1. hcp platinum, (11-20) slab, 6.9 Å thin film: MEAM (force field) surface energy 1.92 J m-2 [lab value: Pt (Fm-3m): mean surface energy 2.49 J/m² (by extrapolating the liquid's surface tension to 0 K)]
2. silver copper sulfide (space group Cmcm, no. 63), (010) slab, 6.8 Å thin film: DFT (PBE) surface energy 0.25 J m-2
3. ordered CoGe0.5Si0.5 (space group P21, no. 4), (100) slab, 13.4 Å thin film: DFT (PBEsol) surface energy 1.77 J m-2
4. cubic gallium phosphide, (110) slab, 5.8 Å thin film: DFT (PBEsol) (remark: doubtful: it includes the strain energy of another functional's geometry) surface energy 0.93 J m-2 [lab value: surface energy 1.9 J/m² (zinc-blende, (110) face)]
5. CoFe (space group P-6m2, no. 187), (11-20) slab, 4.9 Å thin film: MACE-MPA-0 (machine-learned potential) surface energy 2.27 J m-2
6. trirutile lithium hexafluorotitanate, (001) slab, 13.4 Å thin film: PET-MAD-S 1.6+D3(BJ) (machine-learned potential) surface energy 0.48 J m-2
7. β-PtI2 (space group P21/c), (001) surface, 6.7 Å film: DFT (PBEsol) surface energy 0.44 J m-2
8. rammelsbergite (nickel diarsenide), (001) slab, 8.9 Å thin film: r2SCAN+rVV10 (remark: doubtful: it includes the strain energy of another functional's geometry) surface energy 1.37 J m-2
9. orthorhombic molybdenum digermanide, (001) slab, 8.5 Å thin film: DFT (PBEsol) surface energy 2.43 J m-2
10. titanium (space group Fm-3m, no. 225), (110) slab, 12.9 Å thin film: DFT (r2SCAN) surface energy 2.02 J m-2 [lab value: Ti (P63/mmc): mean surface energy 1.7 J/m²]
11. YSc4N5 (space group I4/m, no. 87), (001) slab, 6.8 Å thin film: DFT (PBEsol) surface energy 1.23 J m-2
12. La3LuO6 (space group Cm), (010) surface, 7.7 Å film: DFT (LDA) surface energy 1.16 J m-2
13. ordered CuIn0.5Al0.5O2 (space group P-3m1, no. 164), (11-20) slab, 4.6 Å thin film: DFT (PBEsol) surface energy 1.03 J m-2
14. Ta2Se (space group P4/nmm, no. 129), (100) slab, 6.7 Å thin film: RPBE (remark: doubtful: it includes the strain energy of another functional's geometry) surface energy 1.82 J m-2
15. 1T-palladium ditelluride, (10-10) slab, 14.1 Å thin film: DFT (PBEsol) (remark: doubtful: it includes the strain energy of another functional's geometry) surface energy 0.63 J m-2
16. Ga2AlAsSb2 (space group Imm2, no. 44), (100) slab, 4.3 Å thin film: DFT (PBE) surface energy 0.42 J m-2
17. Sn3Ge3SeS2Te3 (space group Cm, no. 8), (010) slab, 18.6 Å thin film: revPBE (remark: doubtful: it includes the strain energy of another functional's geometry) surface energy 0.20 J m-2
18. ordered Mg0.25Zn0.75O (space group Cm, no. 8), (010) slab, 4.9 Å thin film: PET-MAD-S 1.6 (machine-learned potential) surface energy 1.30 J m-2
19. Si2CGe (space group Pmn21), (100) surface, 4.9 Å film: DFT (PBEsol) surface energy 1.12 J m-2
20. titanium orthosilicate (space group Cmmm, no. 65), (100) slab, 6.2 Å thin film: DFT (PBE) (remark: doubtful: it includes the strain energy of another functional's geometry) surface energy 0.35 J m-2
21. Ti2Ag (space group I4/mmm, no. 139), (001) slab, 12.1 Å thin film: WC (remark: doubtful: it includes the strain energy of another functional's geometry) surface energy 3.11 J m-2
22. HfZr2N3 (space group Immm, no. 71), (010) slab, 9.1 Å thin film: DFT (r2SCAN) (remark: doubtful: it includes the strain energy of another functional's geometry) surface energy 1.63 J m-2
23. hcp cadmium, (0001) slab, 13.2 Å thin film: DFT (LDA) surface energy 0.58 J m-2 [lab value: Cd (phase not stated): mean surface energy 0.675 J/m² (563 to 573 K)]
24. zirconium nitride (space group P63/mmc, no. 194), (10-10) slab, 5.5 Å thin film: DFT (PBEsol) surface energy 1.67 J m-2
25. ordered ZnS0.2Se0.4Te0.4 (space group R3m, no. 160), (11-20) slab, 8.1 Å thin film: DFT (PBEsol) surface energy 0.30 J m-2
26. cuprous oxide (space group Pn-3m, no. 224), (111) slab, 5.0 Å thin film: PET-OMat-S+D3(BJ) (machine-learned potential) surface energy 1.19 J m-2
27. sodium yttrium sulfide (space group R-3m, no. 166), (11-20) slab, 3.9 Å thin film: SevenNet-l3i5 (machine-learned potential) surface energy 0.63 J m-2
28. tetra-auricupride (AuCu), (110) slab, 8.0 Å thin film: DFT (r2SCAN) (remark: doubtful: it includes the strain energy of another functional's geometry) surface energy 1.28 J m-2
29. LiBeBO3 (space group P-1, no. 2), (010) slab, 11.9 Å thin film: LAK (remark: doubtful: it includes the strain energy of another functional's geometry) surface energy 1.44 J m-2
30. AuAg3 (space group Pmmn), (001) surface, 10.0 Å film: DFT (PBEsol) surface energy 1.04 J m-2
31. nickeline (nickel arsenide) (space group P63/mmc, no. 194), (10-10) slab, 6.3 Å thin film: r2SCAN+rVV10 (remark: doubtful: it includes the strain energy of another functional's geometry) surface energy 1.20 J m-2
32. WGeSi (space group I4mm), (110) surface, 9.2 Å film: PET-OMAD-S (machine-learned potential) surface energy 1.93 J m-2